DFT results

Within r2SCAN, CuCoZrHf (#38) is found to have a volume per atom of 16.7 Å³/atom. Bi₅PdBa₂ (#107) was studied in r2SCAN+rVV10, where its volume per atom equals 34.1 Å³/atom. Within r2SCAN+rVV10, C₆H₅Cl₃Se (#2) is found to have a volume per atom of 13.5 Å³/atom. In the lab, it shows a volume of 13.81 Å³/atom (203 K, diffraction). Within r2SCAN, GaPt₂LaSi (#129) is found to have a volume per atom of 18.9 Å³/atom. Sn₂InPdBa (#107) was studied in r2SCAN, where its volume per atom equals 27.3 Å³/atom. V2NiPd9 (P4/mmm) was studied in r2SCAN, where its volume per atom equals 14.4 Å³/atom. Within r2SCAN, HfUCa₂N₄ (#10) is found to have a volume per atom of 14.0 Å³/atom. Within r2SCAN, NiGe4 (I4/mmm) is found to have a volume per atom of 17.1 Å³/atom. Within r2SCAN+rVV10, AlFrP₂S₇ (#5) is found to have a volume per atom of 25.4 Å³/atom. Ga₅Ba₆O (#167) was studied in r2SCAN, where its volume per atom equals 31.1 Å³/atom. V₃TiO₈ (#1) was studied in r2SCAN+U, where its volume per atom equals 11.6 Å³/atom. Within r2SCAN, Ga₅Ir (#140) is found to have a volume per atom of 16.9 Å³/atom. Au₂CuCa₈ (#8) was studied in r2SCAN, where its volume per atom equals 32.4 Å³/atom. Within r2SCAN+rVV10, AgB2PO6 (C2/c) is found to have a volume per atom of 11.1 Å³/atom. PtNi₃Fe₄ (#51) was studied in r2SCAN, where its volume per atom equals 11.9 Å³/atom. Within r2SCAN, Sn₄Mn₆LaGe₂ (#191) is found to have a volume per atom of 19.4 Å³/atom. CmIr₂P₂ (#129) was studied in r2SCAN, where its volume per atom equals 16.3 Å³/atom. Within r2SCAN+rVV10, Ca2La3Sb3 (P63/mcm) is found to have a volume per atom of 31.6 Å³/atom. Within r2SCAN, Pu₂CuBaN₄ (#63) is found to have a volume per atom of 15.2 Å³/atom. KIn2Sn2Br7 (Imm2) was studied in r2SCAN+rVV10, where its volume per atom equals 36.6 Å³/atom. Within r2SCAN, Pt₃La₆Ge (#11) is found to have a volume per atom of 30.6 Å³/atom. GaCoZr (#189) was studied in r2SCAN, where its volume per atom equals 15.5 Å³/atom. iron distannide (#12) was studied in r2SCAN, where its volume per atom equals 21.3 Å³/atom. In the lab, FeSn2 (I4/mcm) shows a volume of 18.97 Å³/atom (diffraction). CuCsF₃ (#140) was studied in r2SCAN+U, where its volume per atom equals 16.2 Å³/atom. Cu₁₂Pd₃Ni (#123) was studied in r2SCAN, where its volume per atom equals 12.1 Å³/atom. V3IrPt2 (Imma) was studied in r2SCAN, where its volume per atom equals 14.0 Å³/atom. InTl₄Y₅ (#123) was studied in r2SCAN, where its volume per atom equals 26.9 Å³/atom. Within r2SCAN, Zn₂CsAsH₂ (#63) is found to have a volume per atom of 22.5 Å³/atom. Zn₃Pt₂RhZr₂Y (#38) was studied in r2SCAN, where its volume per atom equals 17.9 Å³/atom. Within r2SCAN+U, MgInMoO4 (Imma) is found to have a volume per atom of 12.5 Å³/atom. InNaP₂S₇ (#5) was studied in r2SCAN, where its volume per atom equals 25.8 Å³/atom. Within r2SCAN, Ir₅Rh₃ (#25) is found to have a volume per atom of 14.0 Å³/atom.